monoclinic AgBaF4 [C2/c, #15]; r²SCAN shifted to the HSE06 gap; n(0) 1.66; ε_inf 2.76; refractive index at 589 nm 1.70; optical birefringence (λ → ∞) 0.031; birefringence (λ = 589 nm) 0.049; Abbe number 21
hexagonal At2HLa [P6_3/mmc, #194]; r²SCAN+rVV10 shifted to the HSE06 gap; n(0) 2.38; ε_inf 5.67; refractive index at 589 nm 2.52; optical birefringence (λ → ∞) 0.022; birefringence (λ = 589 nm) 0.019; Abbe number 14
rhombohedral MgMn3O7 [R-3, #148]; r²SCAN+U shifted to the HSE06 gap; n(0) 2.27; ε_inf 5.14; refractive index at 589 nm 2.38; optical birefringence (λ → ∞) 0.329; birefringence (λ = 589 nm) 0.379; Abbe number 16
monoclinic Br6F2Os [P2_1/c, #14]; r²SCAN+rVV10 shifted to the HSE06 gap; n(0) 2.50; ε_inf 6.27; refractive index at 589 nm 2.90; optical birefringence (λ → ∞) 1.403; birefringence (λ = 589 nm) 1.777; direct absorption onset at α = 1 μm⁻¹ 1.93 eV
trigonal F6MgRu [P-31c, #163]; r²SCAN shifted to the HSE06 gap; n(0) 1.62; ε_inf 2.63; refractive index at 589 nm 1.65; optical birefringence (λ → ∞) 0.023; birefringence (λ = 589 nm) 0.024; direct absorption onset at α = 1 μm⁻¹ 2.56 eV
monoclinic CsFSe2Zr [P2_1/m, #11]; r²SCAN+rVV10 shifted to the HSE06 gap; n(0) 2.34; ε_inf 5.47; refractive index at 589 nm 2.74; optical birefringence (λ → ∞) 0.560; birefringence (λ = 589 nm) 1.162; direct absorption onset at α = 1 μm⁻¹ 2.26 eV
rhombohedral Ag3Bi3Se8Ti [R-3m, #166]; r²SCAN+rVV10 shifted to the HSE06 gap; n(0) 4.23; ε_inf 17.9; refractive index at 589 nm 4.39; optical birefringence (λ → ∞) 0.765; birefringence (λ = 589 nm) 0.269; direct absorption onset at α = 1 μm⁻¹ 1.01 eV
monoclinic CrO6Pu [C2, #5]; r²SCAN+rVV10 shifted to the HSE06 gap; n(0) 2.19; ε_inf 4.80; refractive index at 589 nm 2.29; optical birefringence (λ → ∞) 0.418; birefringence (λ = 589 nm) 0.514; Abbe number 14
ZnCrAsO6 [P42nm]; r²SCAN+U shifted to the HSE06 gap; n(0) 3.23; ε_inf 10.5; refractive index at 589 nm 2.92; optical birefringence (λ → ∞) 0.252; birefringence (λ = 589 nm) 0.219; direct absorption onset at α = 1 μm⁻¹ 1.34 eV
Gd3Bi5O12 [I-43m]; r²SCAN shifted to the HSE06 gap; n(0) 2.19; ε_inf 4.78; refractive index at 589 nm 2.27; Abbe number 18; direct absorption onset at α = 1 μm⁻¹ 3.87 eV; computed absorption onset relative to the band gap 0.01 eV
triclinic Se11Ta2Tl4 [P-1, #2]; r²SCAN+rVV10 shifted to the HSE06 gap; n(0) 3.04; ε_inf 9.25; refractive index at 589 nm 3.84; optical birefringence (λ → ∞) 0.156; birefringence (λ = 589 nm) 0.249; direct absorption onset at α = 1 μm⁻¹ 1.72 eV
tetragonal Ag2F4Pd [I4/mmm, #139]; r²SCAN shifted to the HSE06 gap; n(0) 1.79; ε_inf 3.21; refractive index at 589 nm 1.83; optical birefringence (λ → ∞) 0.059; birefringence (λ = 589 nm) 0.060; Abbe number 27
Li2SO4 [Cmcm]; r²SCAN shifted to the HSE06 gap; n(0) 1.60; ε_inf 2.56; refractive index at 589 nm 1.61; optical birefringence (λ → ∞) 0.013; birefringence (λ = 589 nm) 0.014; Abbe number 89; vs lab value: Li2SO4 (P21/c): size of the birefringence = 0.01 (at 589 nm); Li2SO4 (monoclinic): refractive index = 1.465 (at 589 nm, single value)
monoclinic Co2O16P5 [P2/c, #13]; r²SCAN+U shifted to the HSE06 gap; n(0) 2.02; ε_inf 4.07; refractive index at 589 nm 1.26; optical birefringence (λ → ∞) 0.209; birefringence (λ = 589 nm) 1.236; direct absorption onset at α = 1 μm⁻¹ 1.35 eV
hexagonal GeO2 [P6_322, #182]; r²SCAN shifted to the HSE06 gap; n(0) 1.55; ε_inf 2.39; refractive index at 589 nm 1.56; optical birefringence (λ → ∞) 0.008; birefringence (λ = 589 nm) 0.009; Abbe number 50; vs lab value: GeO2 (P42/mnm): electronic permittivity = 4.4 (along c); GeO2 (hexagonal, P3121): size of the birefringence = 0.04; GeO2 (phase not stated): refractive index = 2.016 (at 589 nm, 6-coordinate polymorph)
orthorhombic CuO2Rb [Cmcm, #63]; r²SCAN shifted to the HSE06 gap; n(0) 1.84; ε_inf 3.40; refractive index at 589 nm 1.92; optical birefringence (λ → ∞) 0.553; birefringence (λ = 589 nm) 0.669; Abbe number 14